First-principles data

CoCu2Ni (space group No. 44), -1.5% uniaxial strain parallel to [001]
functional: EAM (force field)
mean atomic volume: 11.4 Å³/atom

PtSe4Zr (space group No. 164)
functional: GFN1-xTB (tight binding)
remark: doubtful: it relaxed to a cell whose proportions differ from the given one's by over 8%
mean atomic volume: 21.2 Å³/atom

IrPtW2 (space group No. 25), +3% uniaxial strain parallel to [010]
functional: r2SCAN
mean atomic volume: 15.3 Å³/atom

C2SiZr (space group No. 156), (0001) biaxial strain, ε = +2%
functional: MACE-MPA-0 (machine-learned potential)
mean atomic volume: 13.8 Å³/atom

Ir4GeSi (space group P-6m2)
functional: MACE-MPA-0 (machine-learned potential)
mean atomic volume: 14.2 Å³/atom

CSi14Sn (space group No. 111)
functional: PET-OMat-S (machine-learned potential)
mean atomic volume: 19.6 Å³/atom

AlGa6InSb8 (space group No. 216), at 0.5 GPa
functional: r2SCAN
mean atomic volume: 29.4 Å³/atom

NiW2 (space group No. 225)
functional: PBEsol
mean atomic volume: 15.5 Å³/atom

In2S6Zn3 (space group No. 156), +1.5% uniaxial strain parallel to [1-100]
functional: PET-OMat-S+D3(BJ) (machine-learned potential)
mean atomic volume: 21.5 Å³/atom
experimental value: unstrained In2S6Zn3 (P3m1): volume 22.29 Å³/atom (diffraction)

AuLaSb2 (space group No. 129)
functional: MACE-MPA-0 (machine-learned potential)
mean atomic volume: 26.7 Å³/atom
experimental value: volume 25.66 Å³/atom (diffraction)

MgZnSe2 (space group P63mc), +3.6% biaxial strain in the (0001) plane
functional: PBE+D3
mean atomic volume: 25.3 Å³/atom

zinc-blende AsGa
functional: PET-OMAD-S (machine-learned potential)
mean atomic volume: 22.7 Å³/atom
experimental value: volume 22.59 Å³/atom (diffraction)

GeN6Si2Zn3 (space group No. 157), -0.8% uniaxial strain parallel to [11-20]
functional: PBE
mean atomic volume: 11.1 Å³/atom

Li2Sn2C3 (space group R3m), +0.8% biaxial strain in the (0001) plane
functional: PBE
mean atomic volume: 14.8 Å³/atom

3R-MoS2 (space group R3m), -1.5% biaxial strain in the (0001) plane
functional: SevenNet-l3i5+D3(BJ) (machine-learned potential)
mean atomic volume: 17.0 Å³/atom
experimental value: unstrained MoS2 (R3m): volume 17.68 Å³/atom (diffraction)

Hf2NbO8Si (space group No. 35)
functional: MACE-MPA-0 (machine-learned potential)
mean atomic volume: 11.4 Å³/atom

Fe3Ge (space group No. 225)
functional: PBE
mean atomic volume: 11.7 Å³/atom
experimental value: Fe3Ge (P63/mmc): volume 12.21 Å³/atom (diffraction)

N2NbZr (space group No. 187), (0001) biaxial strain, ε = -3%
functional: SevenNet-l3i5 (machine-learned potential)
mean atomic volume: 11.0 Å³/atom

Ba2O6SnTi (space group No. 123), (001) biaxial strain, ε = -1%
functional: BLYP
mean atomic volume: 14.3 Å³/atom

AgCu2Sn (space group No. 225)
functional: r2SCAN
mean atomic volume: 15.7 Å³/atom

Cl6LiNb (space group No. 148), -2.4% uniaxial strain parallel to [0001]
functional: PET-OMat-S (machine-learned potential)
mean atomic volume: 25.7 Å³/atom

clinoenstatite-type GeMgO3
functional: rigid-ion Morse (force field)
mean atomic volume: 11.6 Å³/atom
experimental value: volume 10.88 Å³/atom (293 K, diffraction)

Li2BiNbO6 (space group P4/m)
functional: PBEsol
mean atomic volume: 12.0 Å³/atom

WMoO6 (space group P21), +1.5% uniaxial strain along [100]
functional: SevenNet-0 (machine-learned potential)
mean atomic volume: 14.5 Å³/atom

rock-salt INa, (111) biaxial strain, ε = -1%
functional: PET-OMAD-S+D3(BJ) (machine-learned potential)
mean atomic volume: 30.2 Å³/atom
experimental value: unstrained INa (Fm-3m): volume 33.90 Å³/atom (diffraction)

GeN4SiZn2 (space group No. 4)
functional: MACE-MPA-0 (machine-learned potential)
mean atomic volume: 11.2 Å³/atom

Br4InNa (space group No. 156), -1.5% uniaxial strain parallel to [11-20]
functional: optB88-vdW
mean atomic volume: 29.0 Å³/atom
experimental value: unstrained Br4InNa (P212121): volume 32.80 Å³/atom (diffraction)

Al5GaP6 (space group No. 156)
functional: GFN1-xTB (tight binding)
mean atomic volume: 21.6 Å³/atom

Cd4SSeTe2 (space group No. 6), (001) biaxial strain, ε = -2.4%
functional: PET-OMat-S (machine-learned potential)
mean atomic volume: 31.3 Å³/atom

Ba2O6RuTa (space group No. 123), -1% uniaxial strain parallel to [100]
functional: MACE-MPA-0 (machine-learned potential)
mean atomic volume: 14.0 Å³/atom

CdZn4S5 (space group I-4m2)
functional: PBEsol
mean atomic volume: 20.3 Å³/atom

ordered AlP0.5As0.5 (space group No. 156), (0001) biaxial strain, ε = +1%
functional: LDA
mean atomic volume: 21.5 Å³/atom